Task: estimate the PBEsol result for tetragonal TiFe3Al2 in #123.
Answer: elastic tensor component C13 132.4 GPa, elastic tensor component C33 314.4 GPa, elastic tensor component C44 111.7 GPa, maximum site-projected spin moment 0.935 Bohr magnetons, magneto-crystalline anisotropy energy per atom (positive values indicate an easy axis) 0.010 meV per atom and E_MCA/V (easy axis positive) 0.138 MJ/m³

Q: What does HSE06+D3 give for monoclinic C10H22Cl4Se2Sn in #15 (P = 1 GPa)?
A: The theoretical band gap is 3.99 eV.

Q: What does rVV10 give for trigonal ordered SnS1.75Te0.25 in #156?
A: The formation enthalpy is -0.20 eV atom⁻¹.

Q: What does r2SCAN0 give for tetragonal KNbO3 in #99 (+1.8% shear deformation between [110] and [001])?
A: The theoretical Eg^dir is 5.430 eV.

Task: estimate the WC result for cubic Cu7Cd in #225 (P = 20 GPa).
Answer: theoretical band gap 0.00 eV

Task: estimate the MS0 result for monoclinic Hf2VWNi2Si6 in #8 (remark: doubtful: it includes the strain energy of another functional's geometry).
Answer: formation enthalpy -0.26 eV atom⁻¹

Task: estimate the r2SCAN result for hexagonal Lu3O in #193.
Answer: V/N 21.5 Å3/atom

Q: What does r2SCAN give for tetragonal Hf2MoCd in #123 (in the Hf2MoIn lattice)?
A: The bulk modulus B is 121 GPa.

Q: What does HSE12s give for tetragonal BaAl2S4 in #97?
A: The theoretical Eg^dir is 4.947 eV.
Experiment gives BaAl2S4 (cubic, Pa-3) a band gap of 4.1 eV.

Task: estimate the HSE06 result for hexagonal MnGe in #191 (NM calculation).
Answer: theoretical band gap 0.00 eV
As measured, MnGe (P213) has a band gap of 0 eV (a metal, no gap).

Task: estimate the PBEsol+U+SOC result for tetragonal GdAgOTe in #129.
Answer: theoretical band gap 1.03 eV

Task: estimate the LDA result for tetragonal NbRh2Zn in #139.
Answer: theoretical band gap 0.00 eV

Task: estimate the r2SCAN result for cubic Au4CuIn in #216.
Answer: V/N 19.1 Å3/atom

Q: What does r2SCAN give for tetragonal Zr8Cu2FeNi in #89?
A: The lattice parameter a is 6.502 Å, the unit-cell parameter c is 5.294 Å, the density is 7.206 g/cm3, the mean NN distance is 2.710 Å, the distance from zirconium to the closest atom in its first coordination shell is 2.741 Å and the largest Zr–ligand distance in the first coordination shell is 3.472 Å.

Q: What does PBEsol give for monoclinic PNbO4 in #15 (remark: without LO-TO splitting)?
A: The maximum zone-center phonon frequency (no LO-TO splitting) is 986 cm⁻¹.

Q: What does PBEsol give for tetragonal CuCdGe2As4 in #82?
A: The formation enthalpy is 0.00 eV atom⁻¹.

Task: estimate the HSEsol result for monoclinic Cu5Au5Sn2 in #3 (P = 2.5 GPa).
Answer: theoretical band gap 0.00 eV

Q: What does PBEsol give for Fe2B in I4/mcm (+1.2% biaxial strain in the (001) plane)?
A: The DOS within ~0.2 eV of EF is 0.837 states/eV per atom, the spin polarisation of the electronic states near the Fermi level is -10.74 %, the maximum site-projected spin moment is 1.734 Bohr magnetons, the magneto-crystalline anisotropy energy per atom (positive values indicate an easy axis) is 0.018 meV per atom, the E_MCA/V (easy axis positive) is 0.325 MJ/m³ and the orbital moment m_orb of the most strongly magnetic element is 0.040 Bohr magnetons.
Experiment gives unstrained Fe2B (tetragonal CuAl2-type, I4/mcm) an ordered moment of 1.9 μB (for Fe). Experiment gives unstrained Fe2B (tetragonal, I4/mcm) a magnetic anisotropy constant of -0.43 MJ/m³ (293 K).

Q: What does HSE06 give for trigonal Mg3Zn3Se4Te2 in #156 (in the Mg3Cd3Se4Te2 lattice)?
A: The theoretical band gap is 1.45 eV.

Task: estimate the PBEsol result for cubic NaNbO3 in #221 (P = 2 GPa).
Answer: lowest zone-centre optic mode frequency (negative when imaginary) -163.7 cm⁻¹

Q: What does HLE17 give for monoclinic Nb2MnSe4 in #12 (ferromagnetic configuration)?
A: The DOS within ~0.4 eV of EF is 0.380 states/eV per atom, the spin polarisation of the electronic states near the Fermi level is 18.38 % and the maximum site-projected spin moment is 4.322 Bohr magnetons.

Q: What does r2SCAN give for orthorhombic Ti5P6 in #65?
A: The V/N is 15.9 Å3/atom.

Task: estimate the PBEsol result for tetragonal AgBiTe2 in #122 (remark: without LO-TO splitting).
Answer: maximum zone-center phonon frequency (no LO-TO splitting) 136 cm⁻¹

Q: What does HISS give for tetragonal NbPt2Ni in #139?
A: The elastic tensor component C13 is 218.7 GPa, the elastic tensor component C33 is 422.3 GPa, the elastic tensor component C44 is 151.3 GPa, the VRH Poisson's ratio is 0.305, the polycrystalline P-wave velocity is 5.354 km/s and the S-wave velocity of the polycrystalline material is 2.834 km/s.

Task: estimate the PBEsol result for tetragonal Ti2WB2 in #127.
Answer: V/N 11.3 Å3/atom

Q: What does LAK give for tetragonal Ti5Mo3 in #123 (-2.25% strain applied along the [001] axis)?
A: The DOS within ~0.2 eV of EF is 1.449 states/eV per atom.

Task: estimate the mBEEF result for antiperovskite Sc3InN in Pm-3m.
Answer: V/N 17.9 Å3/atom
In experiments on it, the volume is 17.60 Å³/atom (diffraction).

Task: estimate the MN15-L result for cubic Hf4IrRh3As4 in #215.
Answer: electron effective mass m* 0.28 m0

Q: What does OFR2 give for trigonal Fe7SnAl4 in #164 (remark: doubtful: it includes the strain energy of another functional's geometry)?
A: The formation enthalpy is -0.14 eV atom⁻¹.

Task: estimate the SevenNet-l3i5 (machine-learned potential) result for AgAlSTe in P1 (P1 order with 58% unlike pairs).
Answer: formation enthalpy -0.53 eV atom⁻¹

Q: What does PET-OMat-S (machine-learned potential) give for rhombohedral Co3NiS6 in #148 (remark: without LO-TO splitting)?
A: The maximum zone-center phonon frequency (no LO-TO splitting) is 366 cm⁻¹.

Q: What does WC give for ZrIrCuIn in F-43m?
A: The V/N is 16.7 Å3/atom.